compound, space group, case, method, remark, average volume per atom [Å³ per atom], lab value
KLi3Ta4O12, Im-3, -, SevenNet-l3i5 (machine-learned potential), -, 11, -
chalcopyrite AgAlSe2, "I-42d, no. 122", -, AM05, -, 24, volume = 23.83 Å³/atom (diffraction)
Co4Cu5, "I4/mmm, no. 139", -, GGA-PBEsol, -, 11, -
V2CuZn, Ama2, -, r²SCAN, -, 13, -
anatase TiO2, -, -1% biaxial strain parallel to (001), Buckingham (force field), -, 11, "unstrained TiO2 (I41/amd): volume = 11.37 Å³/atom (298 K, diffraction)"
ZrNb3C2P2, "P3m1, no. 156", -, HSE12s+SOC, -, 14, -
SrPb2Hf3O9, "Cmmm, no. 65", -, HSE, -, 14, -
NdZnPO, R-3m, -, MACE-MPA-0 (machine-learned potential), -, 18, -
nickeline (NiAs), P63/mmc, +2.25% biaxial strain in the (0001) plane, CHGNet 0.3.0 (machine-learned potential), -, 15, unstrained NiAs (P63/mmc): volume = 14.07 Å³/atom (diffraction)
MgCdHg4S6, "Cm, no. 8", under uniaxial strain of -1.6% in the [100] direction, HSE, -, 25, -
TiPd, P4/mmm, -, PET-OMat-S (machine-learned potential), -, 16, TiPd (Pm-3m): volume = 16.08 Å³/atom (diffraction)
WMnFeZn, "F-43m, no. 216", -, r²SCAN, doubtful, 14, -
K5CuP2, "R-3m, no. 166", -, GGA-PBEsol, -, 28, -
Li2CuIn, "F-43m, no. 216", -, GGA-PBEsol, -, 15, -
HgTlAsSe, R3m, -, PET-OMAD-S (machine-learned potential), -, 30, -
Sc5Sb4Te, "I4/m, no. 87", -, AM05, -, 24, -
MgInSnSb, "P4mm, no. 99", -, PET-MAD-S 1.6 (machine-learned potential), -, 26, -
Al7PAs2Sb4, "R3m, no. 160", -, PET-OMAD-S (machine-learned potential), -, 26, -
HgTe, F-43m, -1% biaxial strain in the (110) plane, B1WC, -, 34, unstrained HgTe (F-43m): volume = 33.70 Å³/atom (diffraction)
Fe4Co3Ni, "Pmmm, no. 47", -, GAM, -, 12, -
ScInAlN3, P3m1, -2.4% uniaxial strain along [0001], GGA-PBEsol, -, 13, -
Mg2SnSiN4, "I-4, no. 82", -1.5% biaxial strain parallel to (001), MACE-MPA-0+D3(BJ) (machine-learned potential), -, 12, -
Hf3Zr2N4, "C2/m, no. 12", -, GGA-PBEsol, -, 13, -
VReFe4, F-43m, -, PET-OMat-S (machine-learned potential), -, 12, -
Rb2FeO4, "Cmcm, no. 63", -, PET-OMat-S (machine-learned potential), -, 21, -
Pt16BiSb, "C2/m, no. 12", -, GFN1-xTB (tight binding), -, 17, -
Nb3Co4Ge2Si2, "Immm, no. 71", -, GGA-PBEsol, -, 13, -
C6H6In2Cl2Se4, P-1, at 1 GPa, HSE06+D3, -, 17, -
Ta5C3As2, "R-3m, no. 166", -, HSE12s, -, 13, -
Sr3Pb3N2Bi2, "P-3m1, no. 164", external pressure of 3 GPa, r²SCAN, -, 26, -
TiTa7, "P4/mmm, no. 123", -, r²SCAN, -, 18, -
NaAgZnSnS4, I-4, +2% biaxial strain in the (100) plane, GGA-PBEsol, -, 23, -